Computed values

## SrRh$_2$Bi$_2$ (I4/mmm)
r²SCAN results
remark: the magnetic order is undecided
maximum local magnetic moment: 0.40 μ_B
magnetization: 0.09 T
abs((N_↑ − N_↓)/(N_↑ + N_↓)) at E$_F$: 4 %
FM stabilisation energy against the most favourable competing order: 1 meV per magnetic atom

## La$_2$Mg$_3$Cd (P6$_3$/mmc)
r²SCAN results
maximum local magnetic moment: 0.13 μ_B
magnetization: 0.05 T
abs((N_↑ − N_↓)/(N_↑ + N_↓)) at E$_F$: 5 %
FM stabilisation energy against the most favourable competing order: 4 meV per magnetic atom

## Li$_7$Mn$_2$O$_6$F$_3$ (C2/m)
r²SCAN+U results
remark: the magnetic order is undecided
maximum local magnetic moment: 2.61 μ_B
magnetization: 0.00 T
FM stabilisation energy against the most favourable competing order: 0.0 meV per magnetic atom

## Li$_2$MnO$_3$ (Immm)
r²SCAN+U results
maximum local magnetic moment: 2.61 μ_B
magnetization: 0.00 T
FM stabilisation energy against the most favourable competing order: -38.7 meV per magnetic atom
experiment: Li2MnO3 (C2/m): ordered moment 2.345 μB (for Mn, 6 K, neutron powder diffraction)

## Zr$_4$HCl$_4$ (R3m)
r²SCAN+rVV10 results
remark: the magnetic order is undecided
maximum local magnetic moment: 0.08 μ_B
magnetization: 0.03 T
abs((N_↑ − N_↓)/(N_↑ + N_↓)) at E$_F$: 5 %
FM stabilisation energy against the most favourable competing order: 3 meV per magnetic atom

## Li$_2$MnSn (F-43m)
r²SCAN results
maximum local magnetic moment: 4.17 μ_B
magnetization: 0.00 T
FM stabilisation energy against the most favourable competing order: -28 meV per magnetic atom

## PtRuO4 (Cmmm)
r²SCAN results
maximum local magnetic moment: 0.93 μ_B
magnetization: 0.00 T
abs((N_↑ − N_↓)/(N_↑ + N_↓)) at E$_F$: 0.0 %
FM stabilisation energy against the most favourable competing order: -84 meV per magnetic atom

## TlFeVS$_4$ (I222)
GGA-PBEsol results
maximum local magnetic moment: 1.61 μ_B
magnetization: 0.00 T
FM stabilisation energy against the most favourable competing order: -15 meV per magnetic atom

## CuBeF4 (P21/c)
r²SCAN+rVV10 results
remark: the magnetic order is undecided
maximum local magnetic moment: 0.79 μ_B
magnetization: 0.00 T
FM stabilisation energy against the most favourable competing order: -0.6 meV per magnetic atom

## Li$_2$CoF$_4$ (I4/mmm)
r²SCAN+U results
maximum local magnetic moment: 2.61 μ_B
magnetization: 0.00 T
FM stabilisation energy against the most favourable competing order: -39.2 meV per magnetic atom

## Cu$_3$S$_2$ (P-42$_1$m)
r²SCAN results
maximum local magnetic moment: 0.16 μ_B
magnetization: 0.10 T
abs((N_↑ − N_↓)/(N_↑ + N_↓)) at E$_F$: 40 %
FM stabilisation energy against the most favourable competing order: 5 meV per magnetic atom